We ran GGA-PBEsol on Tl₃HgIr₄ in P4/mmm and found that its formation energy is 0.57 eV per atom. We ran SevenNet-0 (machine-learned potential) on BiCaAsO₆ in P312 and found that its lowest optical phonon frequency at Γ (imaginary shown as negative) is 95.10 cm⁻¹. We ran HSE on Al₇Ti in Fm3̄m (-1% biaxial strain parallel to (001)) and found that its calculated electronic band gap is 0.00 eV. When Hg3Cd2Te5 in R-3m is calculated with GGA-PBEsol, the formation energy is -0.13 eV per atom. We ran vdW-DF2 on ZnCuSrAs₂ in F222 (F222 configuration) and found that its DOS within ~0.4 eV of EF is 0.369 states/eV per atom. We ran rev-vdW-DF2 on alpha-WCl₆ and found that its volume is 25.0 Å^3/atom. In experiments on it, the volume is 25.50 Å³/atom (diffraction). We ran Stillinger-Weber (force field) on Zn₂Cd₃Te₅ in I4̄m2 (remark: without LO-TO splitting) and found that its highest optical phonon frequency at Γ is 259 cm⁻¹. When Ga₂Pt₂ScIn in P3̄m1 (under 5 GPa) is calculated with LDA, the DOS within ~0.2 eV of EF is 0.440 states/eV per atom. When U₂AsN₂ in P3̄m1 is calculated with SevenNet-0 (machine-learned potential), the compression modulus is 129 GPa. We ran rev-vdW-DF2 on SnGe₂S₃ in P2₁/m (same cell size and shape as SnGe₂Se₃) and found that its hole effective mass (harmonic mean over directions) is 0.507 m_e. We ran HSE06+D3(BJ) on C₄Se₆ in P2₁/c and found that its calculated Eg^dir is 1.825 eV and its hole effective mass (harmonic mean over directions) is 1.384 m_e. We ran LDA on Au₃Ba₂ in R3̄m (remark: doubtful: it includes the strain energy of another functional's geometry) and found that its formation energy is -0.64 eV per atom.